Simulation summary

When Ni2CuAl (space group Pmmm) is calculated with LAK, the volume per atom is 12 Å3/atom.
When SrGdAu2Ga2 (space group P-3m1, No. 164) is calculated with LDA+U, the DOS near E_F (about ±0.2 eV) is 0.564 states/eV per atom, the degree of spin polarisation around E_F is -11.77 % and the maximum site-projected spin moment is 6.934 Bohr magnetons.
We ran PBEsol+DMFT on TiAu3 (space group P4/mmm) and found that its maximum long-time d-shell magnetic moment in the paramagnetic phase is 0.435 Bohr magnetons, its max. instantaneous d moment is 1.688 Bohr magnetons and its m*/m_band is 1.353.
We ran SCAN+rVV10 on SrPbCdO2Cl2 (space group Cm, No. 8) and found that its volume per atom is 21 Å3/atom.
As measured, RbScO2 (P63/mmc) at ambient pressure has a volume of 14.63 Å³/atom (diffraction). We ran SevenNet-0 (machine-learned potential) on RbScO2 (space group P4/nmm, No. 129) (pressure: 3 GPa) and found that its volume per atom is 17 Å3/atom.
In experiments on unstrained Rb2SnCl6 (Fm-3m), the highest zone-centre phonon is 318.2 cm⁻¹ (single crystal, 295 K, Raman). We ran r2SCAN+D3(BJ) on vacancy-ordered double perovskite Rb2SnCl6 (uniaxial strain ε = -2% along [001]) (remark: without LO-TO splitting) and found that its top zone-centre optical mode is 316 cm^-1.
We ran r2SCAN on ordered Zn0.5Cd0.5SnP1.5As0.5 (space group P1, No. 1) and found that its calculated minimum direct band gap is 0.754 eV.
We ran r2SCAN on Cd2Ge2AsP3 (space group C2) (-1% uniaxial strain along [100]) and found that its strain energy per atom is 0.561 meV/atom and its tension-positive uniaxial stress is -0.772 GPa.
We ran Stillinger-Weber (force field) on Cd4Zn2STe5 (space group P3m1, No. 156) and found that its compression modulus is 49 GPa.
We ran LDA+U on Mg6TiO8 (space group Fm-3m, No. 225) and found that its hole effective mass m_h* harmonically averaged over directions is 1.914 m0.
When Cu2MnSiSe4 (space group I-42m, No. 121) (+1.6% biaxial strain parallel to (001), zero out-of-plane strain) is calculated with SevenNet-0 (machine-learned potential) (remark: without LO-TO splitting), the top zone-centre optical mode is 348 cm^-1.
We ran r2SCAN on Rb2PbCd2Te4 (space group C2/m, No. 12) (at the lattice parameters of Rb2PbCd2Se4) (remark: without LO-TO splitting) and found that its top zone-centre optical mode is 180 cm^-1.
We ran r2SCAN on KTe (space group Pbam, No. 55) (remark: doubtful) and found that its mean electronic dielectric constant ε_∞ is 6.147 and its static refractive index n(0) averaged over directions is 2.479.
We ran mBEEF on K2Li2SeTe (space group P4mm) (+2.4% uniaxial strain along [110]) and found that its strain energy per atom is 1.896 meV/atom and its tension-positive uniaxial stress is 1.048 GPa.
We ran LDA on Ti2TaAl3 (space group Cmmm, No. 65) and found that its DOS near E_F (about ±0.2 eV) is 0.665 states/eV per atom.
We ran PBEsol+DMFT on CaRu3B2 (space group P6/mmm, No. 191) (at the lattice parameters of CaCo3B2) and found that its calculated E_g is 0.0 eV.
When ordered In0.8Ga0.2P0.8As0.2 (space group I-4m2, No. 119) (pressure: 2 GPa) is calculated with PBEsol (remark: without LO-TO splitting), the top zone-centre optical mode is 344 cm^-1.
When La2Zn2PSbO2 (space group P4mm, No. 99) (uniaxial strain ε = +1.5% along [100]) is calculated with LDA, the volume per atom is 19 Å3/atom.
When SiS2 (space group Pna21, No. 33) is calculated with r2SCAN, the ε_s is 7.
When 2H-WTe2 (space group P63/mmc) (-0.8% uniaxial strain along [0001]) is calculated with vdW-DF-cx (remark: without LO-TO splitting), the top zone-centre optical mode is 249 cm^-1.
We ran r2SCAN on CrB-type TaB (+1.5% [100]/[010] shear strain) and found that its nearest-neighbor distance averaged over all atoms is 2.138 Å, its minimum first-shell distance around B is 1.891 Å and its longest B–neighbour distance in the first coordination sphere is 1.891 Å.
We ran r2SCAN on TaPtCu (space group P-6m2) and found that its calculated E_g is 0.0 eV.
When ordered Ga0.8Al0.2P0.4As0.6 (space group R3m, No. 160) is calculated with PBEsol, the second-order elastic constant C13 is 36.61 GPa, the second-order elastic constant C33 is 153.9 GPa, the second-order elastic constant C44 is 40.24 GPa, the ν (Hill average) is 0.249, the H_V (empirical estimate) is 6.901 GPa and the longitudinal acoustic velocity (polycrystalline average) is 5.487 km s⁻¹.
When FeCo4 (space group I4/m) is calculated with HSE06, the volume per atom is 12 Å3/atom.